| compound | space group | system | experimental value | method | remark | volume [Å³ per atom] |
|---|---|---|---|---|---|---|
| CH₅NO₂ | Pc, No. 7 | at 2 GPa | - | r2SCAN+D3(BJ) | - | 7.7 |
| Zr₄PdAg | P4/mmm, No. 123 | - | - | r2SCAN+D3(BJ) | - | 20.3 |
| SrCaPt₂Ga | Imm2, No. 44 | - | - | PBEsol | - | 21.9 |
| MgGe₂ | R3̄m, No. 166 | - | - | PBEsol | - | 20.7 |
| yttrium nickelate | R3̄c, No. 167 | - | - | r²SCAN | - | 10.3 |
| tin disulfide | R3̄m, No. 166 | - | - | r2SCAN+rVV10 | - | 23.3 |
| CaZnGeS₄ | I4̄, No. 82 | - | - | vdW-DF-cx | - | 21.8 |
| SrGe₂Te₃ | P3̄m1, No. 164 | - | - | PBEsol | - | 29.2 |
| wurtzite ZnSe | P63mc | at 1 GPa | ZnSe (P63mc) at ambient pressure: volume 22.39 Å³/atom (diffraction) | LDA | - | 21.3 |
| ordered Mg₀.₅Zn₀.₅O | P4/mmm, No. 123 | 1 + 1 superlattice | - | optB88-vdW | - | 9.9 |
| AgInGa₄Te₂S₂Se₄ | P2, No. 3 | - | - | PBEsol | - | 25.5 |
| Ru₂Ga₃ | I4/mmm, No. 139 | - | - | r2SCAN+D3(BJ)-ATM+SOC | - | 13.7 |
| Ta₅NbC₃ | P3m1, No. 156 | - | - | r2SCAN+D3(BJ)-ATM | - | 13.8 |
| ZrZnGa₂ | P4/mmm, No. 123 | at 1.5 GPa | - | MS-PBEl | - | 16.3 |
| W₃Ag | Pm3̄m, No. 221 | - | - | SCAN | - | 15.5 |
| RbCO₃ | R3̄c, No. 167 | -3.6% biaxial strain in the (11-20) plane | unstrained RbCO3 (P21/c): volume 15.37 Å³/atom (diffraction) | PBEsol | - | 19.3 |
| NaMgSbO4 | I-4 | at 20 GPa | - | HSE06 | - | 11.4 |
| Cu₇Ge | Fm3̄m, No. 225 | - | - | HISS+SOC | - | 12.2 |
| L12 Pt₃Sn | Pm3̄m, No. 221 | - | volume 16.00 Å³/atom (diffraction) | HISS | - | 16.0 |
| Rb₃BAs₂ | C2/c, No. 15 | - | volume 34.62 Å³/atom (diffraction) | PET-MAD-S 1.6 (machine-learned potential) | - | 34.7 |
| Co2Ga3 | P-3m1 | - | - | HISS | - | 13.0 |
| MgZnSe2 | I-42d | - | - | PBEsol | - | 24.2 |
| La₂FeAlO₆ | I4/m, No. 87 | +1.5% biaxial strain in the (001) plane | - | SevenNet-0 (machine-learned potential) | not the ground state | 12.0 |
| Mg₃SiO | Pm3̄m, No. 221 | - | - | vdW-DF2 | - | 15.3 |